DFT results

1. Ag3Pb2Sn3P6 [I-43m]: HSE calculated least direct gap 1.34 eV
2. Tl2PdAs4Se6S2 [P-1]: HSE calculated least direct gap 1.63 eV, calculated band gap with spin-orbit coupling 1.45 eV
3. Ba2NdAlO5 [P2_1]: HSE (remark: 4f levels left out) calculated least direct gap 5.39 eV, calculated band gap with spin-orbit coupling 5.35 eV
4. LaInO3 [R-3]: HSE calculated least direct gap 5.11 eV, density 6.69 g/cm³, energy above competing phases 96 meV/atom
5. K2MoO2F4 [Cm]: HSE calculated least direct gap 5.17 eV
6. LaSbSiO6 [P2_1/m]: HSE calculated least direct gap 4.40 eV, calculated band gap with spin-orbit coupling 4.36 eV, density 4.86 g/cm³, energy above competing phases 93 meV/atom
7. Ni5O8 [C2/m]: r²SCAN+U calculated least direct gap 0.50 eV
8. MgZrSe2 [P6_3/mmc]: HSE calculated least direct gap 1.28 eV, calculated band gap with spin-orbit coupling 0.63 eV, density 5.67 g/cm³, energy above competing phases 86 meV/atom
9. tialite (aluminium titanate): HSE calculated least direct gap 5.10 eV, density 3.74 g/cm³, energy above competing phases 18 meV/atom; vs experimental value: density 3.67 g/cm³ (orthorhombic, 298 K)
10. magnesium polonide [Fm-3m]: HSE calculated least direct gap 1.20 eV
11. Zr8Ta3SbO26 [C2]: HSE calculated least direct gap 4.32 eV
12. Ti2RuO6 [P4_2/mnm]: HSE calculated least direct gap 2.06 eV
13. Hg2VO3 [C2/m]: r²SCAN calculated least direct gap 1.12 eV
14. KNa2CoV2O8 [P-3]: HSE calculated least direct gap 4.03 eV
15. CuPt-ordered InGaP2 [R3m]: HSE calculated least direct gap 1.49 eV; vs experimental value: band gap 1.85 eV (CuPt-ordered, 298 K, ordered alloy, smallest gap observed)
16. HfGeS4 [C2/m]: HSE calculated least direct gap 2.26 eV
17. TlCr3V2S8 [Cm]: HSE calculated least direct gap 1.79 eV
18. calcium silicon nitride [Pna2_1]: HSE calculated least direct gap 4.89 eV; vs experimental value: CaSiN2 (Pbca): optical gap 4.5 eV (at an unstated temperature, by diffuse reflectance)
19. hafnium(II) bromide [P6_3/mmc]: HSE06+D3 calculated least direct gap 1.99 eV, calculated band gap with spin-orbit coupling 0.99 eV, density 8.18 g/cm³, energy above competing phases 9 meV/atom
20. Ni2Mn2Cr2O9 [P-3c1]: r²SCAN+U calculated least direct gap 1.53 eV
21. hafnium carbodiimide [Pbcn]: r²SCAN calculated least direct gap 3.11 eV
22. RbLaCu4O8 [Pban]: HSE calculated least direct gap 2.58 eV, density 4.83 g/cm³, energy above competing phases 113 meV/atom
23. CsNa2Sn3Sb3 [P3m1]: HSE calculated least direct gap 0.59 eV
24. Ta2SiTe4 [P-1]: HSE calculated least direct gap 0.65 eV
25. CuAl3SiAs4Te [P1]: HSE calculated least direct gap 2.09 eV
26. Zn2AuGaSe4 [I-42m]: HSE calculated least direct gap 1.33 eV
27. Zr4TaN7 [C2/m]: HSE calculated least direct gap 1.09 eV, calculated band gap with spin-orbit coupling 0.58 eV, density 7.62 g/cm³, energy above competing phases 35 meV/atom
28. SiAsS [Pnma]: HSE calculated least direct gap 1.68 eV
29. KNa9(CN2)4(N3)2 [P4/mmm]: r²SCAN calculated least direct gap 3.04 eV
30. HgZnSi2As4 [Pc]: HSEsol calculated least direct gap 1.57 eV, calculated band gap with spin-orbit coupling 1.48 eV, density 5.82 g/cm³, energy above competing phases 9 meV/atom
31. Cu2HgTiS4 [P-42m]: HSE calculated least direct gap 2.29 eV
32. YMgIn3SnN6 [P2_1]: r²SCAN calculated least direct gap 1.17 eV